formula, space group, system, method, remark, result, expt.
Cu3Au-type MnNi₃, -, -, DFT (PBEsol), -, "near-Fermi-level density of states (DOS, window half-width ≈ 0.4 eV) 1.131 states/eV per atom; spin polarization ratio near the Fermi energy 19.00 %; maximum local spin moment 3.050 μB", "ordered moment 3.2 μB (for Mn, ordered alloy)"
monoclinic GeSSe, "P2₁/c, no. 14", superlattice period 2 + 2, r²SCAN-L, -, average electron effective mass 0.82 mₑ, -
orthorhombic AgTi₂Zr₂, "Cmme, no. 67", superlattice period 2 + 2, HSE06 hybrid DFT, -, volume per atom 20 Å³/atom, -
tetragonal MoN₂Ta₂W, "P4mm, no. 99", superlattice period 1 + 1, r2SCAN meta-GGA, -, E_f -0.9 eV per atom, -
orthorhombic lead hafnium oxide (PbHfO₃), "Amm2, no. 38", -, r2SCAN meta-GGA, -, average electron effective mass 0.34 mₑ, -
trigonal Ir₃Si₂, "P3̄m1, no. 164", -, DFT (PBEsol), -, "near-Fermi-level density of states (DOS, window half-width ≈ 0.4 eV) 0.218 states/eV per atom", -
PbSe₂Zn, -, "2D sheet, bilayer, 0° twist, Se atop Se", mBEEF, -, "near-Fermi-level density of states (DOS, window half-width ≈ 0.2 eV) 0.405 states/eV per atom", -
tetragonal FeGe₂La₂Ru, "P4̄m2, no. 115", superlattice period 1 + 1, HSE06 hybrid DFT, -, volume per atom 21 Å³/atom, -
NbMoC2, P63/mmc, -, TM, -, volume per atom 11 Å³/atom, -
trigonal In₂Ru₄TaW, "P3̄m1, no. 164", superlattice period 3 + 3, r2SCAN meta-GGA, -, volume per atom 16 Å³/atom, -
tetragonal CoGa₂MgSr, "P4/mmm, no. 123", -, DFT (PBEsol), -, "near-Fermi-level density of states (DOS, window half-width ≈ 0.4 eV) 0.584 states/eV per atom; spin polarization ratio near the Fermi energy 1.22 %; Hill shear modulus 36.94 GPa; polycrystalline Young's modulus (Hill) 93.31 GPa; C11 187.1 GPa; C12 16.57 GPa", -
tetragonal CoIr₄Ni₂Pt, "P4̄m2, no. 115", superlattice period 2 + 2, MS1, -, calculated band gap Eg 0.0 eV, -
hexagonal Fe₂MnPt, "P6̄m2, no. 187", -, DFT (PBEsol), -, crystal density 11.60 g/cm^3; average nearest-neighbor distance ⟨dNN⟩ 2.595 Å; unit-cell parameter a 2.656 Å; lattice constant c 8.475 Å; mean nearest-neighbour (NN) distance of manganese for a coordination number of 12 2.615 Å, -
rhombohedral titanium(IV) selenide (TiSe₂), "R3̄m, no. 166", -, rev-vdW-DF2, -, volume per atom 22 Å³/atom, TiSe2 (P-3m1): volume 21.60 Å³/atom (diffraction)
trigonal CaMg₂S₃, "P3̄m1, no. 164", -, TASK, -, calculated band gap Eg 4.1 eV, -
tetragonal ordered Cr₂As₀.₅P₀.₅, "P4/mmm, no. 123", superlattice period 1 + 1, r2SCAN meta-GGA, not the ground state; doubtful, bulk modulus 96 GPa, -
AgPtCu2, P2/m, 1 + 1 superlattice, EAM (force field), -, bulk modulus 127 GPa, -
Co6NiPt, P4/mmm, 2 + 2 superlattice, DFT (PBEsol), -, E_f 0.0 eV per atom, -
tetragonal Al₂NbTi, "P4/mmm, no. 123", superlattice period 1 + 1, r2SCAN meta-GGA, -, crystal density 4.940 g/cm^3; average nearest-neighbor distance ⟨dNN⟩ 2.823 Å; unit-cell parameter a 2.823 Å; lattice constant c 8.214 Å; mean nearest-neighbour (NN) distance of titanium for a coordination number of 12 2.835 Å; mean nearest-neighbour (NN) distance of niobium for a coordination number of 12 2.866 Å, -
monoclinic BrCeCsI₅K, "Cm, no. 8", superlattice period 1 + 1, r2SCAN meta-GGA, doubtful, harmonic average of the effective mass of holes over crystal directions 1.396 mₑ, -
ζ′-Au₅Sn, -, -, DFT-LDA, -, "near-Fermi-level density of states (DOS, window half-width ≈ 0.4 eV) 0.292 states/eV per atom", -
monoclinic ordered Pd₂Al₁.₅Ga₁.₅, "P2/c, no. 13", superlattice period 2 + 2, r2SCAN meta-GGA, doubtful, "near-Fermi-level density of states (DOS, window half-width ≈ 0.4 eV) 0.248 states/eV per atom", -
hexagonal AgLaPb, "P6₃mc, no. 186", -, DFT (PBEsol), -, calculated band gap Eg 0.0 eV, -
LiLaCu2P2, P-3m1, -, DFT (PBEsol), -, E_f -0.9 eV per atom, -
BaCaAg4Ge4, P4/mmm, 1 + 1 superlattice, PET-MAD-S 1.6 (machine-learned potential), -, volume per atom 22 Å³/atom, -
cubic LiRuSc₂, "Fm3̄m, no. 225", -, DFT (PBEsol), -, E_f -0.3 eV per atom, -
cubic Ga₄HoY, "F4̄3m, no. 216", superlattice period 1 + 1, r²SCAN+SOC, -, magnetization M 0.7 μB/atom, -
tetragonal CrGa₄Ti₄W, "P4/m, no. 83", -, DFT (PBEsol), -, volume per atom 15 Å³/atom, -
trigonal barium digermanide (BaGe₂), "P3̄m1, no. 164", -, r2SCAN meta-GGA, -, E_f -0.6 eV per atom, -
Pt2Pd2Fe3Co3, Pmn21, 2 + 2 superlattice, MACE-MPA-0 (machine-learned potential), -, bulk modulus 173 GPa, -
tetragonal Fe₂MnNiPt₂, "P4mm, no. 99", -, r2SCAN meta-GGA, not the ground state, E_f -0.3 eV per atom, -
cubic HfNi₄Pt, "F4̄3m, no. 216", -, SevenNet-0 (machine-learned potential), -, bulk modulus 210 GPa, -